Relaxed structures from a DFT study of Ir on Ga's site in GaSb (F-43m)

They can include metastable forms and reference structures, such as a clean host or a free molecule. Learned potentials proposed many of the starting structures, and made any amorphous part.

A periodic cell (Ga26IrSb27), relaxed in r2SCAN+rVV10 with forces of up to 0.11 eV/Å left:
54
Lattice="9.157 0 -9.157 0 9.157 -9.157 9.157 9.157 0" pbc="T T T"
Sb 16.883 16.93 -16.891
Sb 13.745 13.759 -16.791
Sb 10.749 10.506 -16.705
Ga 9.155 6.177 -15.283
Ga 9.211 12.163 -15.247
Sb 10.704 7.616 -13.703
Sb 7.644 10.691 -13.706
Sb 13.73 10.743 -13.739
Sb 10.684 13.764 -13.72
Sb 16.79 13.752 -13.742
Sb 13.737 16.798 -13.734
Ga 6.104 6.111 -12.207
Ga 9.164 9.143 -12.192
Ga 6.121 12.237 -12.19
Ga 12.197 12.235 -12.195
Sb 16.725 10.463 -10.76
Sb 10.664 4.485 -10.662
Sb 7.647 7.608 -10.668
Sb 13.699 7.614 -10.705
Sb 4.604 10.689 -10.666
Sb 10.678 10.692 -10.679
Sb 13.733 13.749 -10.676
Sb 7.636 13.781 -10.68
Sb 10.577 16.93 -10.589
Ga 9.158 6.048 -9.155
Ga 3.026 6.177 -9.153
Ga 15.286 6.178 -9.155
Ga 6.122 9.144 -9.15
Ga 12.192 9.142 -9.163
Ga 15.272 12.144 -9.194
Ga 9.153 12.232 -9.161
Ir 9.164 0.184 -9.149
Ga 3.054 12.156 -9.104
Sb 7.654 4.484 -7.647
Sb 4.612 7.615 -7.611
Sb 10.667 7.608 -7.644
Sb 7.634 10.692 -7.636
Sb 13.706 10.686 -7.643
Sb 10.673 13.773 -7.638
Ga 6.117 0.063 -6.112
Ga 6.13 6.038 -6.132
Ga 12.214 6.113 -6.102
Ga 9.15 9.144 -6.12
Ga 6.116 12.233 -6.118
Ga 12.194 12.239 -6.121
Ga 3.151 9.117 -6.008
Sb 4.577 4.565 -4.578
Sb 7.606 7.614 -4.614
Sb 10.674 10.687 -4.608
Ga 5.996 9.115 -3.159
Ga 9.116 12.149 -3.05
Ga 3.044 0.061 -3.04
Ga 3.024 6.039 -3.026
Ga 9.163 6.178 -3.033

A periodic cell (Ga26IrSb27, charge +2), relaxed in r2SCAN+rVV10:
54
Lattice="9.157 0 -9.157 0 9.157 -9.157 9.157 9.157 0" pbc="T T T"
Sb 10.557 10.595 -16.88
Sb 13.716 13.702 -16.793
Sb 16.787 16.813 -16.769
Ga 12.187 9.162 -15.274
Sb 10.683 13.698 -13.76
Sb 10.683 7.639 -13.721
Sb 7.616 10.671 -13.701
Sb 13.725 10.712 -13.746
Sb 16.764 13.706 -13.731
Sb 13.723 16.731 -13.748
Ga 9.148 9.143 -12.192
Ga 12.186 12.197 -12.199
Ga 15.261 15.248 -12.199
Sb 10.678 4.592 -10.692
Sb 7.62 7.618 -10.684
Sb 13.729 7.641 -10.695
Sb 4.585 10.669 -10.685
Sb 10.672 10.672 -10.681
Sb 7.633 13.735 -10.682
Sb 13.733 13.705 -10.694
Sb 10.666 16.809 -10.722
Sb 16.885 10.612 -10.62
Ga 9.149 6.107 -9.165
Ga 6.106 9.144 -9.162
Ga 12.195 9.144 -9.167
Ga 9.147 12.197 -9.167
Ir 9.14 18.188 -9.176
Ga 6.112 3.041 -9.115
Ga 3.049 6.109 -9.131
Sb 7.62 4.592 -7.637
Sb 4.569 7.641 -7.635
Sb 10.676 7.62 -7.647
Sb 7.626 10.672 -7.648
Sb 13.709 10.67 -7.643
Sb 10.656 13.731 -7.648
Ga 6.063 0.053 -6.069
Ga 9.083 3.044 -6.106
Ga 3.049 3.08 -6.125
Ga 0.032 6.102 -6.076
Ga 6.077 6.11 -6.102
Ga 12.185 6.083 -6.131
Ga 9.152 9.146 -6.133
Ga 6.112 12.197 -6.129
Sb 4.573 4.571 -4.586
Sb 7.617 7.642 -4.608
Sb 10.681 10.676 -4.626
Ga 3.079 0.052 -3.103
Ga 0.058 3.057 -3.072
Ga 3.069 6.107 -3.066
Ga 9.111 6.097 -3.094
Ga 6.108 9.162 -3.057
Ga 6.092 3.076 -3.043
Ga 3.024 3.036 -0.053
Ga 6.089 6.109 -0.033

A periodic cell (Ga26IrSb27, charge -2), relaxed in r2SCAN+rVV10:
54
Lattice="9.157 0 -9.157 0 9.157 -9.157 9.157 9.157 0" pbc="T T T"
Ga 12.171 12.194 -18.248
Sb 16.969 16.78 -16.949
Sb 10.615 10.603 -16.825
Sb 13.724 13.746 -16.789
Ga 15.364 18.286 -15.371
Ga 12.169 9.202 -15.284
Ga 9.212 12.208 -15.284
Ga 15.224 12.198 -15.253
Ga 12.228 15.274 -15.248
Sb 10.683 7.605 -13.765
Sb 7.647 10.678 -13.768
Sb 13.722 10.648 -13.748
Sb 10.695 13.74 -13.75
Sb 16.742 13.756 -13.748
Sb 13.722 16.871 -13.748
Ga 12.208 6.11 -12.195
Ga 9.165 9.137 -12.232
Ga 15.282 9.211 -12.206
Ga 6.08 12.155 -12.219
Ga 12.224 12.197 -12.239
Ga 18.236 12.231 -12.215
Ga 9.172 15.235 -12.202
Ga 15.222 15.289 -12.238
Sb 10.677 4.553 -10.689
Sb 7.623 7.628 -10.688
Sb 13.781 7.617 -10.691
Sb 16.827 10.628 -10.677
Sb 4.526 10.668 -10.664
Sb 10.69 10.672 -10.696
Sb 7.606 13.7 -10.711
Sb 13.72 13.755 -10.709
Sb 10.48 16.779 -10.54
Ir 9.135 0.082 -9.177
Ga 9.154 6.086 -9.161
Ga 12.233 9.137 -9.174
Ga 9.15 12.197 -9.162
Ga 15.275 12.215 -9.24
Ga 12.147 15.252 -9.194
Ga 6.072 9.134 -9.149
Ga 6.146 15.251 -9.132
Sb 13.771 10.682 -7.665
Sb 7.621 4.555 -7.64
Sb 4.521 7.611 -7.638
Sb 10.679 7.63 -7.636
Sb 7.611 10.671 -7.628
Sb 10.693 13.698 -7.613
Ga 6.098 6.111 -6.125
Ga 9.14 9.139 -6.088
Ga 12.227 12.164 -6.099
Ga 9.128 15.24 -6.131
Sb 4.576 4.569 -4.58
Sb 7.616 7.61 -4.558
Sb 10.649 10.692 -4.56
Ga 12.083 9.127 -2.964

A periodic cell (Ga26IrSb27, charge -2, atomic moments summing to 1.3 μB), relaxed in r2SCAN+rVV10 with forces of up to 0.11 eV/Å left:
54
Lattice="9.157 0 -9.157 0 9.157 -9.157 9.157 9.157 0" pbc="T T T"
Ga 15.302 15.32 -18.252
Ga 12.204 12.16 -18.249
Sb 16.887 16.931 -16.894
Sb 10.71 10.584 -16.753
Sb 13.739 13.746 -16.795
Ga 9.221 12.162 -15.26
Ga 15.253 12.221 -15.252
Ga 12.213 15.247 -15.257
Ga 18.253 15.322 -15.303
Ga 15.283 18.293 -15.282
Sb 10.688 7.612 -13.739
Sb 7.629 10.687 -13.733
Sb 13.735 10.687 -13.736
Sb 10.678 13.745 -13.729
Sb 16.796 13.745 -13.737
Sb 13.737 16.784 -13.734
Ga 12.183 6.074 -12.184
Ga 9.164 9.148 -12.215
Ga 15.226 9.159 -12.243
Ga 6.125 12.226 -12.188
Ga 12.22 12.221 -12.216
Ga 18.251 12.152 -12.2
Ga 15.261 15.247 -12.21
Ga 9.22 15.319 -12.172
Ga 12.188 18.292 -12.188
Sb 10.67 4.505 -10.672
Sb 7.636 7.62 -10.676
Sb 13.738 7.61 -10.69
Sb 16.772 10.555 -10.703
Sb 4.579 10.686 -10.684
Sb 10.682 10.69 -10.683
Sb 13.734 13.746 -10.672
Sb 7.635 13.792 -10.68
Sb 10.573 16.929 -10.589
Ga 9.158 6.06 -9.154
Ga 12.218 9.147 -9.164
Ga 9.155 12.237 -9.157
Ga 15.274 12.152 -9.219
Ga 12.163 15.322 -9.216
Ir 9.169 0.164 -9.147
Ga 6.097 9.148 -9.149
Sb 7.642 4.505 -7.641
Sb 4.575 7.61 -7.626
Sb 10.678 7.621 -7.635
Sb 7.631 10.689 -7.631
Sb 13.733 10.687 -7.63
Sb 10.677 13.788 -7.635
Ga 6.129 6.073 -6.128
Ga 9.149 9.147 -6.095
Ga 3.088 9.156 -6.07
Ga 12.191 12.227 -6.123
Sb 4.577 4.577 -4.578
Sb 7.622 7.611 -4.574
Sb 10.684 10.687 -4.581

A periodic cell (Ga26IrSb27, charge -4), relaxed in r2SCAN+rVV10:
54
Lattice="9.157 0 -9.157 0 9.157 -9.157 9.157 9.157 0" pbc="T T T"
Ga 12.159 12.136 -18.25
Ga 15.298 15.296 -18.201
Sb 10.561 10.554 -16.908
Sb 13.707 13.702 -16.816
Sb 16.809 16.94 -16.837
Ga 12.149 9.223 -15.331
Ga 9.217 12.126 -15.308
Ga 12.179 15.184 -15.283
Ga 18.188 15.3 -15.333
Ga 15.212 12.208 -15.226
Ga 15.208 18.211 -15.22
Sb 10.66 7.615 -13.799
Sb 7.599 10.672 -13.767
Sb 10.646 13.701 -13.759
Sb 13.719 10.616 -13.747
Sb 16.803 13.715 -13.733
Sb 13.709 16.656 -13.716
Ga 12.241 12.211 -12.258
Ga 12.185 6.134 -12.203
Ga 9.164 9.155 -12.239
Ga 15.301 9.225 -12.172
Ga 18.234 12.133 -12.201
Ga 6.134 12.227 -12.185
Ga 15.284 15.195 -12.2
Ga 9.264 15.299 -12.166
Ga 12.209 18.23 -12.226
Sb 10.682 4.52 -10.708
Sb 7.635 7.619 -10.683
Sb 13.782 7.614 -10.678
Sb 4.55 10.686 -10.71
Sb 10.69 10.698 -10.691
Sb 13.741 13.727 -10.678
Sb 7.631 13.817 -10.679
Sb 16.876 10.572 -10.6
Sb 10.574 16.968 -10.636
Ga 15.293 12.155 -9.25
Ga 12.13 15.321 -9.309
Ga 9.158 6.048 -9.16
Ga 6.076 9.156 -9.157
Ga 12.242 9.158 -9.163
Ga 9.156 12.255 -9.157
Ir 18.265 9.135 -9.149
Sb 4.516 7.613 -7.663
Sb 10.684 13.829 -7.651
Sb 7.614 4.526 -7.626
Sb 10.681 7.621 -7.639
Sb 7.62 10.698 -7.625
Sb 13.777 10.687 -7.618
Ga 12.191 12.237 -6.158
Ga 6.109 6.138 -6.13
Ga 9.155 9.158 -6.08
Sb 4.577 4.59 -4.582
Sb 10.718 10.696 -4.571
Sb 7.639 7.618 -4.538

A periodic cell (Ga26IrSb27, charge -3, atomic moments summing to 0.6 μB), relaxed in r2SCAN+rVV10 with forces of up to 0.20 eV/Å left:
54
Lattice="9.157 0 -9.157 0 9.157 -9.157 9.157 9.157 0" pbc="T T T"
Ga 12.17 12.164 -18.245
Ga 15.3 15.276 -18.23
Sb 16.906 16.869 -16.911
Sb 10.604 10.594 -16.846
Sb 13.713 13.721 -16.796
Ga 12.16 9.207 -15.299
Ga 9.214 12.168 -15.278
Ga 12.203 15.229 -15.258
Ga 18.225 15.272 -15.31
Ga 15.3 18.242 -15.308
Ga 15.219 12.198 -15.239
Sb 10.665 7.604 -13.78
Sb 7.616 10.674 -13.76
Sb 13.72 10.631 -13.742
Sb 10.669 13.724 -13.743
Sb 16.769 13.732 -13.733
Sb 13.72 16.781 -13.737
Ga 12.184 6.113 -12.193
Ga 9.154 9.14 -12.233
Ga 15.282 9.207 -12.185
Ga 6.103 12.195 -12.195
Ga 12.23 12.203 -12.244
Ga 18.226 12.17 -12.206
Ga 15.238 15.239 -12.218
Ga 9.223 15.276 -12.168
Ga 12.142 18.248 -12.17
Sb 10.67 4.52 -10.693
Sb 7.619 7.614 -10.682
Sb 13.776 7.604 -10.68
Sb 4.534 10.67 -10.687
Sb 10.683 10.679 -10.695
Sb 13.728 13.733 -10.681
Sb 7.615 13.762 -10.689
Sb 16.837 10.593 -10.637
Sb 10.527 16.88 -10.566
Ir 9.136 0.078 -9.158
Ga 9.145 6.055 -9.16
Ga 6.065 9.14 -9.151
Ga 12.228 9.14 -9.169
Ga 9.152 12.225 -9.158
Ga 15.274 12.171 -9.237
Ga 12.137 15.284 -9.245
Sb 7.615 4.523 -7.628
Sb 4.519 7.605 -7.641
Sb 10.672 7.614 -7.638
Sb 7.613 10.677 -7.629
Sb 13.762 10.673 -7.635
Sb 10.687 13.76 -7.622
Ga 6.107 6.116 -6.123
Ga 9.141 9.142 -6.086
Ga 12.201 12.193 -6.12
Sb 4.572 4.578 -4.579
Sb 10.676 10.68 -4.56
Sb 7.627 7.608 -4.54

A periodic cell (Ga26IrSb27, charge -1, atomic moments summing to 0.6 μB), relaxed in r2SCAN+rVV10 with forces of up to 0.10 eV/Å left:
54
Lattice="9.157 0 -9.157 0 9.157 -9.157 9.157 9.157 0" pbc="T T T"
Ga 15.293 15.304 -18.29
Ga 12.208 12.177 -18.242
Sb 16.922 16.872 -16.918
Sb 13.741 13.76 -16.78
Sb 10.711 10.573 -16.735
Ga 15.256 12.221 -15.256
Ga 18.293 15.301 -15.284
Ga 12.252 9.15 -15.206
Ga 9.219 12.186 -15.244
Ga 12.221 15.277 -15.247
Sb 10.695 7.609 -13.721
Sb 7.645 10.686 -13.725
Sb 13.73 10.701 -13.733
Sb 10.692 13.761 -13.722
Sb 16.776 13.758 -13.737
Sb 13.731 16.833 -13.73
Ga 12.187 6.06 -12.181
Ga 9.165 9.14 -12.202
Ga 6.108 12.205 -12.192
Ga 12.213 12.223 -12.206
Ga 18.248 12.176 -12.206
Ga 9.176 15.297 -12.18
Ga 15.246 15.278 -12.214
Sb 10.67 4.499 -10.668
Sb 7.641 7.613 -10.665
Sb 13.726 7.611 -10.693
Sb 16.761 10.541 -10.717
Sb 4.577 10.681 -10.656
Sb 10.683 10.686 -10.681
Sb 7.623 13.753 -10.684
Sb 13.727 13.76 -10.68
Sb 10.532 16.872 -10.551
Ga 9.155 6.047 -9.151
Ga 12.204 9.139 -9.161
Ga 9.157 12.226 -9.153
Ga 15.264 12.168 -9.216
Ga 12.168 15.308 -9.166
Ir 9.163 0.165 -9.143
Ga 6.105 9.138 -9.14
Sb 7.638 4.498 -7.638
Sb 4.58 7.611 -7.61
Sb 10.665 7.613 -7.637
Sb 7.628 10.686 -7.628
Sb 13.731 10.682 -7.644
Sb 10.686 13.75 -7.618
Ga 6.159 0.022 -6.151
Ga 6.124 6.06 -6.124
Ga 9.141 9.138 -6.099
Ga 12.202 12.205 -6.105
Sb 4.576 4.563 -4.574
Sb 7.611 7.607 -4.58
Sb 10.661 10.684 -4.579
Ga 6.051 9.149 -3.1
Ga 2.993 0.023 -2.993

A periodic cell (Ga26IrSb27, charge +1, atomic moments summing to 0.6 μB), relaxed in r2SCAN+rVV10:
54
Lattice="9.157 0 -9.157 0 9.157 -9.157 9.157 9.157 0" pbc="T T T"
Sb 10.646 10.56 -16.808
Sb 13.723 13.72 -16.796
Sb 16.81 16.843 -16.831
Ga 9.167 6.127 -15.259
Ga 9.138 12.182 -15.265
Sb 10.685 7.631 -13.726
Sb 7.625 10.675 -13.714
Sb 13.725 10.712 -13.744
Sb 10.678 13.721 -13.747
Sb 16.772 13.719 -13.739
Sb 13.725 16.754 -13.744
Ga 9.15 9.141 -12.197
Ga 12.19 12.206 -12.206
Ga 15.258 15.248 -12.205
Sb 10.671 4.55 -10.684
Sb 7.624 7.613 -10.682
Sb 13.717 7.63 -10.7
Sb 16.805 10.548 -10.68
Sb 4.585 10.677 -10.684
Sb 10.672 10.68 -10.685
Sb 7.629 13.744 -10.686
Sb 13.728 13.719 -10.69
Sb 10.626 16.842 -10.673
Ga 9.15 6.084 -9.164
Ga 15.252 6.124 -9.182
Ga 6.107 9.145 -9.162
Ga 12.191 9.143 -9.168
Ga 9.147 12.208 -9.166
Ga 3.038 6.133 -9.145
Ga 15.266 12.178 -9.146
Sb 7.63 4.551 -7.642
Sb 4.583 7.63 -7.631
Sb 10.671 7.614 -7.647
Sb 7.625 10.679 -7.644
Sb 13.705 10.675 -7.644
Sb 10.662 13.746 -7.648
Ga 6.081 0.047 -6.092
Ga 6.095 6.084 -6.116
Ga 12.194 6.09 -6.123
Ga 3.076 9.149 -6.079
Ga 9.147 9.143 -6.129
Ga 6.105 12.206 -6.124
Ga 12.198 12.235 -6.123
Sb 4.57 4.57 -4.584
Sb 7.611 7.628 -4.609
Sb 10.675 10.677 -4.618
Ga 3.059 0.046 -3.079
Ga 3.045 6.087 -3.054
Ga 9.13 6.12 -3.075
Ga 6.063 9.144 -3.102
Ga 9.17 12.183 -3.061
Ga 6.1 3.071 -3.049
Ga 3.034 3.022 -0.012
Ir 9.148 9.144 -0.009

A periodic cell (Ga63IrSb64), relaxed in r2SCAN+rVV10:
128
Lattice="-12.2093 0 12.2093 0 12.2093 12.2093 -12.2093 12.2093 0" pbc="T T T"
Ga -3.027 0.038 3.027
Ga -3.028 6.049 3.027
Ga -12.208 9.224 3.02
Ga -12.167 15.193 3.041
Ga -6.082 9.122 3.053
Ga -9.043 12.181 3.167
Sb -4.576 4.567 4.573
Sb -7.63 7.618 4.579
Sb -10.659 10.669 4.604
Sb -13.727 13.736 4.596
Ga -6.105 0.015 6.104
Ga -6.106 6.09 6.103
Ga -9.156 9.122 6.128
Ga -3.057 9.123 6.079
Ga -15.259 9.163 6.102
Ga -12.2 12.198 6.113
Ga -6.106 12.185 6.104
Ga -15.262 15.267 6.114
Ga -9.152 15.27 6.122
Ga -12.206 18.318 6.112
Sb -7.635 4.567 7.633
Sb -4.582 7.618 7.628
Sb -13.73 10.676 7.638
Sb -7.637 10.674 7.635
Sb -16.782 13.73 7.638
Sb -10.683 13.738 7.638
Sb -13.735 16.793 7.635
Sb -10.687 7.599 7.651
Ga -3.167 12.183 9.043
Ga -9.185 0.039 9.183
Ga -9.183 6.048 9.181
Ga -12.211 9.139 9.165
Ga -6.13 9.123 9.153
Ga -18.318 9.163 9.162
Ga -15.255 12.201 9.164
Ga -9.161 12.204 9.16
Ga -18.307 15.266 9.159
Ga -12.208 15.268 9.162
Ga -6.12 15.271 9.152
Ga -15.255 18.323 9.164
Sb -10.704 4.494 10.702
Sb -13.728 7.606 10.691
Sb -7.653 7.601 10.685
Sb -16.781 10.676 10.689
Sb -10.686 10.675 10.685
Sb -4.605 10.67 10.659
Sb -19.824 13.735 10.694
Sb -13.733 13.738 10.685
Sb -7.637 13.739 10.682
Sb -16.785 16.793 10.685
Sb -10.685 16.803 10.684
Sb -13.737 19.868 10.68
Ir -12.215 0.194 12.205
Ga -12.21 6.055 12.21
Ga -15.253 9.139 12.208
Ga -9.167 9.139 12.21
Ga -21.404 9.227 12.214
Ga -3.014 9.23 12.204
Ga -18.305 12.198 12.219
Ga -12.21 12.205 12.209
Ga -6.116 12.197 12.198
Ga -3.036 15.19 12.167
Ga -15.257 15.267 12.211
Ga -9.163 15.267 12.206
Ga -18.309 18.316 12.212
Ga -12.211 18.338 12.207
Ga -6.111 18.316 12.203
Ga -21.388 15.186 12.252
Sb -13.615 23.036 13.63
Sb -13.716 4.494 13.717
Sb -16.767 7.6 13.732
Sb -10.691 7.607 13.728
Sb -13.733 10.675 13.733
Sb -7.64 10.675 13.729
Sb -16.782 13.739 13.736
Sb -10.686 13.739 13.733
Sb -4.594 13.732 13.723
Sb -19.848 16.774 13.742
Sb -13.735 16.803 13.733
Sb -7.635 16.793 13.732
Sb -16.769 19.875 13.725
Sb -10.685 19.866 13.736
Sb -19.815 10.67 13.759
Sb -22.829 13.533 13.812
Ga -12.209 9.139 15.253
Ga -6.101 9.166 15.258
Ga -15.259 12.204 15.258
Ga -9.165 12.201 15.254
Ga -18.298 15.27 15.267
Ga -12.213 15.268 15.255
Ga -6.113 15.264 15.257
Ga -21.36 18.312 15.267
Ga -15.253 18.342 15.253
Ga -9.168 18.322 15.251
Sb -13.734 7.601 16.767
Sb -16.784 10.674 16.782
Sb -10.689 10.675 16.78
Sb -13.737 13.739 16.782
Sb -7.637 13.729 16.78
Sb -19.788 13.761 16.84
Sb -22.884 16.779 16.785
Sb -16.779 16.817 16.78
Sb -10.687 16.794 16.782
Sb -19.839 19.851 16.789
Sb -13.726 19.874 16.769
Sb -16.77 22.899 16.771
Ga -9.159 9.165 18.318
Ga -12.22 12.198 18.304
Ga -15.267 15.27 18.298
Ga -9.16 15.266 18.302
Ga -18.313 18.327 18.315
Ga -12.217 18.318 18.306
Sb -13.761 10.67 19.814
Sb -10.693 13.735 19.822
Sb -16.841 13.76 19.788
Sb -19.848 16.818 19.849
Sb -13.742 16.779 19.841
Sb -16.786 19.848 19.842
Sb -22.901 19.874 19.859
Sb -19.857 22.901 19.859
Ga -12.213 9.228 21.4
Ga -12.252 15.197 21.372
Ga -21.374 18.343 21.376
Ga -15.266 18.308 21.363
Sb -13.804 13.554 22.811
Sb -16.782 16.774 22.887
Sb -19.86 19.875 22.904
Sb -23.005 23.035 23.008

A periodic cell (Ga63IrSb64, charge -2), relaxed in r2SCAN+rVV10:
128
Lattice="-12.2093 0 12.2093 0 12.2093 12.2093 -12.2093 12.2093 0" pbc="T T T"
Sb -10.679 10.682 4.549
Sb -13.712 13.747 4.545
Sb -4.573 4.577 4.575
Sb -7.633 7.634 4.576
Ga -6.106 6.105 6.104
Ga -9.169 9.17 6.099
Ga -12.204 12.203 6.078
Ga -15.251 15.242 6.088
Sb -7.637 4.577 7.635
Sb -10.685 7.63 7.629
Sb -4.578 7.634 7.633
Sb -13.736 10.69 7.625
Sb -7.622 10.684 7.625
Sb -16.793 13.737 7.632
Sb -10.681 13.734 7.619
Sb -13.736 16.782 7.62
Ga -12.203 15.26 9.15
Ga -9.172 6.098 9.172
Ga -12.213 9.158 9.153
Ga -6.09 9.175 9.175
Ga -15.267 12.205 9.158
Ga -9.148 12.214 9.15
Ga -18.345 15.237 9.172
Ga -15.272 18.291 9.155
Ga -12.195 21.354 9.173
Sb -10.692 4.56 10.69
Sb -13.736 7.637 10.685
Sb -7.627 7.632 10.684
Sb -16.804 10.692 10.687
Sb -10.68 10.687 10.681
Sb -4.531 10.686 10.68
Sb -19.892 13.74 10.71
Sb -13.737 13.739 10.683
Sb -7.614 13.735 10.681
Sb -16.809 16.776 10.683
Sb -10.682 16.791 10.683
Sb -13.756 19.825 10.666
Ir -12.211 0.111 12.208
Ga -12.21 6.097 12.209
Ga -15.27 9.16 12.205
Ga -9.15 9.161 12.213
Ga -18.353 12.204 12.218
Ga -12.21 12.209 12.21
Ga -6.067 12.206 12.2
Ga -15.273 15.258 12.216
Ga -9.147 15.26 12.203
Ga -18.311 18.318 12.221
Ga -12.211 18.325 12.209
Ga -15.218 21.374 12.238
Ga -9.206 21.379 12.176
Ga -21.4 15.26 12.277
Sb -13.543 22.903 13.577
Sb -13.729 4.56 13.728
Sb -16.794 7.632 13.734
Sb -10.683 7.636 13.734
Sb -19.891 10.686 13.737
Sb -13.74 10.687 13.738
Sb -7.617 10.695 13.73
Sb -22.947 13.69 13.721
Sb -16.807 13.734 13.738
Sb -10.683 13.74 13.736
Sb -4.53 13.744 13.707
Sb -19.84 16.806 13.745
Sb -13.739 16.79 13.735
Sb -7.615 16.782 13.735
Sb -16.788 19.849 13.738
Sb -10.671 19.831 13.748
Ga -15.138 24.4 15.146
Ga -15.25 6.098 15.245
Ga -18.331 9.175 15.243
Ga -6.078 15.242 15.245
Ga -12.23 21.36 15.244
Ga -12.207 9.159 15.265
Ga -15.273 12.213 15.269
Ga -9.154 12.206 15.261
Ga -21.388 12.269 15.253
Ga -24.359 15.281 15.255
Ga -18.326 15.269 15.274
Ga -12.217 15.261 15.269
Ga -21.35 18.336 15.276
Ga -15.27 18.318 15.268
Ga -9.153 18.297 15.261
Ga -18.294 21.382 15.264
Sb -16.742 22.936 16.742
Sb -13.736 7.63 16.788
Sb -16.8 10.684 16.793
Sb -10.686 10.691 16.793
Sb -19.834 13.736 16.795
Sb -13.739 13.735 16.8
Sb -7.627 13.739 16.786
Sb -22.879 16.818 16.8
Sb -16.79 16.792 16.789
Sb -10.685 16.785 16.797
Sb -13.743 19.845 16.792
Sb -19.827 19.874 16.796
Ga -15.252 9.171 18.319
Ga -18.317 12.235 18.313
Ga -12.217 12.204 18.341
Ga -6.106 12.209 18.313
Ga -9.17 15.245 18.329
Ga -21.355 15.268 18.306
Ga -15.276 15.268 18.321
Ga -24.409 18.32 18.32
Ga -18.315 18.322 18.314
Ga -12.224 18.322 18.306
Ga -21.363 21.379 18.327
Ga -15.27 21.38 18.297
Sb -16.798 13.735 19.83
Sb -19.84 16.792 19.839
Sb -13.753 16.818 19.827
Sb -22.887 19.844 19.834
Sb -16.804 19.874 19.832
Sb -13.742 10.682 19.869
Sb -10.71 13.75 19.873
Sb -19.892 22.937 19.882
Ga -15.244 12.272 21.373
Ga -18.304 15.27 21.353
Ga -12.274 15.283 21.372
Ga -21.359 18.318 21.36
Ga -15.28 18.339 21.351
Ga -18.341 21.383 21.361
Ga -21.495 24.4 21.479
Sb -13.687 13.693 22.908
Sb -16.793 16.81 22.881
Sb -19.846 19.852 22.891
Sb -23.093 22.902 23.045
Ga -15.232 15.266 24.347
Ga -18.322 18.322 24.403

A periodic cell (Ga63IrSb64, charge -1, atomic moments summing to 0.6 μB), relaxed in r2SCAN+rVV10:
128
Lattice="-12.2093 0 12.2093 0 12.2093 12.2093 -12.2093 12.2093 0" pbc="T T T"
Ga -2.978 0.008 2.983
Ga -3.033 6.063 3.032
Ga -6.098 9.145 3.045
Sb -4.578 4.569 4.577
Sb -7.633 7.626 4.579
Sb -10.671 10.674 4.578
Sb -13.718 13.739 4.573
Ga -6.106 0.009 6.106
Ga -6.106 6.098 6.104
Ga -9.165 9.144 6.116
Ga -3.048 9.143 6.095
Ga -15.263 9.166 6.098
Ga -12.201 12.2 6.1
Ga -6.104 12.207 6.106
Ga -15.255 15.253 6.102
Sb -7.633 4.569 7.633
Sb -10.685 7.61 7.644
Sb -4.58 7.625 7.631
Sb -13.731 10.682 7.634
Sb -7.63 10.678 7.632
Sb -16.786 13.733 7.636
Sb -10.683 13.736 7.631
Sb -13.734 16.788 7.628
Ga -9.233 0.01 9.23
Ga -9.178 6.063 9.178
Ga -12.212 9.144 9.162
Ga -6.114 9.144 9.165
Ga -18.325 9.168 9.16
Ga -15.259 12.203 9.161
Ga -9.156 12.207 9.157
Ga -18.322 15.251 9.168
Ga -12.206 15.264 9.158
Ga -15.261 18.308 9.159
Sb -10.698 4.52 10.699
Sb -13.732 7.616 10.689
Sb -7.643 7.612 10.684
Sb -16.787 10.683 10.689
Sb -10.684 10.68 10.685
Sb -4.575 10.675 10.672
Sb -19.853 13.736 10.704
Sb -13.735 13.738 10.685
Sb -7.63 13.736 10.683
Sb -16.793 16.787 10.685
Sb -10.684 16.796 10.684
Sb -13.744 19.845 10.675
Ir -12.218 0.177 12.204
Ga -12.21 6.069 12.21
Ga -15.259 9.145 12.208
Ga -9.162 9.144 12.212
Ga -18.323 12.199 12.22
Ga -12.21 12.206 12.21
Ga -6.099 12.199 12.201
Ga -15.262 15.263 12.213
Ga -9.158 15.263 12.207
Ga -18.306 18.321 12.218
Ga -12.21 18.331 12.21
Ga -15.215 21.412 12.22
Ga -21.387 15.225 12.267
Sb -13.576 22.978 13.601
Sb -13.72 4.519 13.724
Sb -16.777 7.612 13.736
Sb -10.689 7.616 13.732
Sb -13.735 10.68 13.736
Sb -7.633 10.682 13.731
Sb -16.79 13.736 13.736
Sb -10.685 13.737 13.735
Sb -4.567 13.734 13.718
Sb -19.84 16.794 13.744
Sb -13.736 16.796 13.736
Sb -7.626 16.787 13.734
Sb -10.677 19.847 13.745
Sb -16.773 19.869 13.729
Sb -19.847 10.675 13.75
Sb -22.869 13.613 13.775
Ga -12.224 21.399 15.233
Ga -12.209 9.145 15.258
Ga -6.095 9.17 15.26
Ga -21.31 12.219 15.325
Ga -15.264 12.208 15.263
Ga -9.161 12.202 15.258
Ga -24.362 15.232 15.255
Ga -18.31 15.269 15.27
Ga -12.213 15.263 15.262
Ga -6.099 15.25 15.252
Ga -21.353 18.325 15.275
Ga -15.262 18.33 15.26
Ga -9.161 18.308 15.258
Sb -13.736 7.611 16.776
Sb -16.789 10.678 16.788
Sb -10.688 10.682 16.786
Sb -19.807 13.749 16.824
Sb -13.737 13.736 16.789
Sb -7.635 13.732 16.784
Sb -22.882 16.799 16.794
Sb -16.784 16.803 16.785
Sb -10.686 16.788 16.792
Sb -19.831 19.864 16.796
Sb -13.735 19.861 16.781
Sb -16.758 22.916 16.759
Ga -9.157 9.169 18.324
Ga -12.22 12.198 18.32
Ga -21.358 15.27 18.322
Ga -15.269 15.268 18.312
Ga -9.167 15.252 18.318
Ga -24.41 18.322 18.324
Ga -18.314 18.322 18.315
Ga -12.221 18.32 18.306
Sb -13.75 10.673 19.842
Sb -16.82 13.747 19.81
Sb -10.703 13.737 19.848
Sb -19.843 16.805 19.848
Sb -13.743 16.797 19.836
Sb -16.796 19.86 19.837
Sb -22.896 19.864 19.852
Sb -19.872 22.916 19.873
Ga -15.318 12.218 21.309
Ga -12.263 15.235 21.373
Ga -18.317 15.268 21.361
Ga -21.367 18.331 21.371
Ga -15.274 18.321 21.356
Ga -24.408 21.404 21.402
Sb -13.767 13.635 22.849
Sb -16.79 16.795 22.888
Sb -19.852 19.865 22.9
Sb -23.043 22.978 23.04
Ga -15.247 15.229 24.366
Ga -18.323 18.32 24.41
Ga -21.408 21.407 24.407
